Q: What does DFT-r2SCAN give for Hf$_{4}$ZnN$_{2}$ (Cmcm)?
A: The net magnetic moment μ is 0.00 Bohr magnetons per atom.

Task: estimate the DFT-r2SCAN result for NaNbO$_{3}$ (P$\bar{1}$).
Answer: B$_{0}$ 53 GPa
Experimentally, NaNbO3 (Pbcm) has a bulk modulus of 157.5 GPa (298 K).

Task: estimate the DFT-r2SCAN result for Al$_{4}$CO$_{4}$ (I$\bar{4}$).
Answer: cell volume per atom 11.7 Å³/atom
Experimentally, Al4CO4 (Cmc21) has a volume of 12.46 Å³/atom (diffraction).

Q: What does DFT-r2SCAN give for Y$_{2}$Ge$_{3}$S$_{3}$Br$_{3}$ (P$\bar{3}$1m)?
A: The B$_{0}$ is 14 GPa.

Q: What does DFT-r2SCAN give for the (001) surface of Cu2O (I4/mmm) (slab: large)?
A: The adsorption energy E$_{ads}$ of H at the r2SCAN level is 0.55 eV and the r²SCAN adsorption energy difference ΔE_H* − ΔE_O* is -1.56 eV.

Q: What does DFT-r2SCAN give for an Ir$_{2}$GaAl(110) slab (Fm$\bar{3}$m)?
A: The vacuum work function is 5.09 eV.

Task: estimate the DFT-r2SCAN result for Al$_{3}$CrO$_{6}$ (R3).
Answer: cell volume per atom 8.8 Å³/atom

Q: What does DFT-r2SCAN give for Ru$_{8}$ZnGa$_{23}$ (C2/m)?
A: The net magnetic moment μ is 0.00 Bohr magnetons per atom.

Q: What does DFT-PBEsol give for Nd2Ni2Sn (Immm) (remark: 4f moments left out)?
A: The net magnetic moment μ is 0.00 Bohr magnetons per atom.

Q: What does DFT-r2SCAN give for Sc$_{3}$Hf$_{3}$Hg$_{2}$PbB$_{8}$N (P3m1)?
A: The cell volume per atom is 13.1 Å³/atom.

Q: What does DFT-r2SCAN give for CuPd7S8 (Pm)?
A: The shear modulus is 33 GPa and the elastic modulus (E) is 91 GPa.

Q: What does DFT-r2SCAN give for Er$_{5}$TlGa$_{2}$ (I4/mcm)?
A: The cell volume per atom is 25.6 Å³/atom.

Task: estimate the DFT-r2SCAN result for a Nb$_{2}$Co$_{3}$Rh$_{3}$(110) slab (Im$\bar{3}$m).
Answer: E$_{surf}$ 2.55 J m-2

Q: What does DFT-r2SCAN give for BeGaAlGeN4 (I-4)?
A: The formation energy per atom is -0.93 eV atom⁻¹.

Task: estimate the band alignment (HSE06, as a correction to r²SCAN) result for the (11-20) surface of YAlO3 (R-3c) (against: GaAs) (remark: about 0.8 eV more on a face of like energy).
Answer: barrier height for electron injection from GaAs (HSE06) 3.00 eV

Q: What does DFT-r2SCAN give for Li$_{3}$Ni$_{2}$Zn$_{8}$ (I$\bar{4}$3m)?
A: The net magnetic moment μ is 0.00 Bohr magnetons per atom.

Q: What does rev-vdW-DF2 give for TaMoN (P4/nmm)?
A: The cell volume per atom is 12.3 Å³/atom.
When TaMoN (P4/nmm) is measured, the volume is 12.34 Å³/atom (diffraction).

Q: What does the study of doping limits (r²SCAN, against HSE06's band edges) give for Bi$_{4}$O$_{7}$ (P$\bar{1}$)?
A: The p-type dopability limit above the valence band edge is 0.61 eV.

Task: estimate the DFT-PBEsol result for Ba$_{5}$Sc$_{2}$Nb$_{3}$Te$_{5}$ (I4/mmm).
Answer: formation energy per atom -1.12 eV atom⁻¹

Task: estimate the DFT-r2SCAN result for LiPa3O8 (I4/mmm).
Answer: mass density 9.11 g/cm^3 and cohesive energy of the solid 7.32 eV atom⁻¹

Q: What does DFT-r2SCAN give for the (100) surface of Mg4Pd5Sb4 (P-4m2) (remark: on the MgPdSb side of (100), nearest to Pd)?
A: The r2SCAN activation energy for dissociation of adsorbed H$_{2}$ is 0.20 eV, the r²SCAN barrier height E$_{b}$ for dissociative chemisorption of gaseous H$_{2}$ is 0.13 eV, the E$_{ads}$(dissociated H$_{2}$, adjacent fragments, r2SCAN) is -0.12 eV and the TS energy for H$_{2}$ bond scission calculated with the r2SCAN meta-GGA is 0.13 eV.

Task: estimate the DFT-r2SCAN result for a ScFePd$_{2}$(301) slab (I4/mmm).
Answer: E$_{surf}$ 1.54 J m-2

Task: estimate the DFT-HSE06 result for DyICl$_{2}$ (C2/m) (remark: 4f levels left out).
Answer: computed VBM–CBM gap 4.39 eV

Task: estimate the DFT-r2SCAN result for Li$_{2}$Sr$_{2}$Mg$_{2}$SiTe$_{3}$ (P$\bar{3}$m1).
Answer: electronic contribution to the dielectric constant from r2SCAN 7.06

Task: estimate the DFT-r2SCAN result for Ba2LuScH2O4 (C2).
Answer: mass density 6.20 g/cm^3 and cohesive energy of the solid 5.55 eV atom⁻¹

Task: estimate the DFT-r2SCAN result for a RbHf$_{2}$TaN$_{4}$(0001) slab (P6$_{3}$mc).
Answer: E$_{surf}$ 0.15 J m-2

Q: What does DFT-r2SCAN give for interstitial N in Ca4Ga (Pbcm)?
A: The M$_{tot}$(host cell + one N atom) − M$_{tot}$(host cell) is -2.62 Bohr magnetons.

Q: What does DFT-r2SCAN give for CoNiSi$_{2}$ (Pmn2$_{1}$)?
A: The formation energy per atom is -0.45 eV atom⁻¹.

Task: estimate the DFT-r2SCAN result for Ca$_{2}$YbCd$_{2}$As$_{2}$Se$_{2}$ (R$\bar{3}$m).
Answer: formation energy per atom -1.42 eV atom⁻¹

Q: What does r²SCAN+rVV10 give for SrTi$_{4}$Zn (P$\bar{3}$m1)?
A: The computed VBM–CBM gap is 0.00 eV.

Q: What does DFT-r2SCAN give for TlBiGe2O6 (P-1)?
A: The formation energy per atom is -1.52 eV atom⁻¹.

Q: What does r²SCAN+rVV10 give for Cs$_{12}$(HF)(SH)$_{6}$(SeH)$_{4}$Te (Pm)?
A: The cell volume per atom is 27.4 Å³/atom.